Computed values

## Ca1 O6 V2 (C2/m)
HSE06 results
atomic volume: 15.1 Å³ per atom

## Dy2 Ga3 Pd1 (Cm)
r2SCAN results
atomic volume: 19.7 Å³ per atom

## In1 S2 Ta1 (P-6m2)
r2SCAN+rVV10 results
atomic volume: 20.5 Å³ per atom

## As1 Li1 O5 Ti1 (Pnma)
HSE06 results
atomic volume: 11.6 Å³ per atom

## P4 Sr3 (Fdd2)
r2SCAN+rVV10 results
atomic volume: 25.7 Å³ per atom
measured: volume 25.90 Å³/atom (diffraction)

## SrCaAl4 (F-43m)
r2SCAN results
atomic volume: 22.2 Å³ per atom

## Ag1 B1 F4 (Pnma)
r2SCAN+rVV10 results
atomic volume: 11.4 Å³ per atom
measured: volume 12.09 Å³/atom (diffraction)

## Ge3 Se2 Te1 (P-3m1)
r2SCAN+rVV10 results
atomic volume: 25.3 Å³ per atom